At the SevenNet-0 (machine-learned potential) level, SrI2 [Fm-3m] (-1.5% biaxial strain in the (001) plane) shows an atomic volume of 42.7 Å³ per atom. As measured, unstrained SrI2 (Pbca) has a volume of 41.18 Å³/atom (diffraction). According to PBE+D3(BJ), α-SnO [P4/nmm] (-0.8% biaxial strain in the (001) plane) has a (001) out-of-plane strain of 0.547 %. At the PBE level, Au3Se2 [Cmm2, No. 35] (on the lattice of Cu3Se2) shows a calculated bandgap energy of 0.00 eV. According to PET-OMAD-S (machine-learned potential), TiNbSr2O6 [P4/mmm, No. 123] (+1.5% biaxial strain in the (110) plane) has an atomic volume of 12.7 Å³ per atom.